Calculated properties

| formula | symmetry | functional | result | measured |
|---|---|---|---|---|
| Pb3Se2Te | C2/m, no. 12 | DFT-LDA | lattice parameter along the a axis 18.99 Å; b 4.353 Å; length of lattice vector c 8.699 Å; cell angle beta (conventional cell) 103.4 degrees | - |
| delafossite silver indium oxide | - | GGA-PBE | lattice parameter along the a axis 3.337 Å; length of lattice vector c 19.08 Å; crystal density 6.892 g/cm^3; average nearest-neighbor distance 2.127 Å; In–neighbour distance averaged over the 6 closest atoms 2.209 Å | a = 3.276, c = 18.875 Å (3-layer polytype, powder X-ray diffraction) |